Simulation summary

PET-OMat-S (machine-learned potential) predicts that chalcopyrite cadmium tin diarsenide has a K0 of 42 GPa.

MACE-MPA-0 (machine-learned potential) predicts that cubic Nb₆HgSn (Pm3̄) has a K0 of 122 GPa.

PET-OMat-S (machine-learned potential) gives B2 WMo (Pm-3m) a K0 of 273 GPa.

PBEsol gives C15 ZrZn₂ (Fd3̄m) a K0 of 117 GPa.

MACE-MPA-0 (machine-learned potential) predicts that monoclinic ordered Mg₀.₄Zn₀.₆O (Cm) has a K0 of 124 GPa.

PBEsol predicts that trigonal SnGe₂S₃ (P3̄m1) has a K0 of 68 GPa.

optB88-vdW predicts that zinc-blende GaN (F-43m) has a K0 of 160 GPa. In the lab, GaN (wurtzite, P63mc) shows a bulk modulus of 195 GPa.

PBE+D3 predicts that AuCu3-type LaBi₃ has a K0 of 54 GPa.

GFN1-xTB (tight binding) gives trigonal In₅ScN₆ (P31m) (at the lattice parameters of In₅AlN₆) a K0 of 51 GPa.

vdW-DF-cx gives cubic Rh₂Bi (Fm3̄m) a K0 of 136 GPa.

PET-OMAD-S (machine-learned potential) predicts that La2Sc2PbSi (I4mm) has a K0 of 58 GPa.

PBE gives cubic TiTaRu₂ (Fm3̄m) a K0 of 235 GPa.

GFN1-xTB (tight binding) gives rhombohedral HfTi₃C₃N (R3m) a K0 of 231 GPa.

MEAM (force field) predicts that Ni3Pd (Pmmn) has a K0 of 187 GPa.

PET-OMat-S (machine-learned potential) gives cubic barium zirconium oxide (Pm3̄m) a K0 of 148 GPa.

PBE+D3(BJ) predicts that hexagonal GaBNSb (P6̄m2) has a K0 of 63 GPa.

PET-MAD-S 1.6 (machine-learned potential) predicts that monoclinic ordered Zr₀.₂₅Ti₀.₇₅Si (Cc) has a K0 of 136 GPa.

optB88-vdW gives cubic ScCd (Pm3̄m) (at the lattice parameters of ScAg) a K0 of 106 GPa.

PBE+D3(BJ) predicts that trigonal Al₂GaN₂As (P3m1) has a K0 of 118 GPa.

PBE gives rock salt zirconium(III) nitride a K0 of 250 GPa. As measured, it has a bulk modulus of 248 GPa.

MACE-MPA-0 (machine-learned potential) gives rhombohedral ThB₂C (R3̄m) a K0 of 194 GPa.

PET-OMat-S (machine-learned potential) predicts that rock-salt CrN (Fm-3m) (remark: not the ground state) has a K0 of 201 GPa. Experiment gives it a bulk modulus of 257 GPa (powder, 300 K, synchrotron X-ray diffraction in a large-volume press).

PBEsol predicts that Ta (Im-3m) has a K0 of 205 GPa. In the lab, Ta (Im-3m) shows a bulk modulus of 192 GPa (bcc, Vinet fit, Ar pressure medium, high-pressure XRD).

SevenNet-l3i5 (machine-learned potential) gives tetragonal Mo₄Ag (I4/mmm) a K0 of 148 GPa.